Computed values

1. Pb6SiO8 (F-43m, No. 216): HSE06 hybrid DFT theoretical minimum direct band gap 3.425 eV
2. Ag3BiS4 (I-42m, No. 121): PET-OMAD-S (machine-learned potential) (remark: without LO-TO splitting) top zone-centre optical mode 252 cm⁻¹
3. ScAg3As2O8 (C2/m, No. 12): TM theoretical minimum direct band gap 1.084 eV
4. 4H-tin disulfide (P6_3mc, No. 186), +2% (0001) biaxial strain: HSE06+D3(BJ) theoretical bandgap 1.97 eV; vs lab value: unstrained SnS2 (4-layer polytype, P63mc): band gap = 2.22 eV (optical absorption)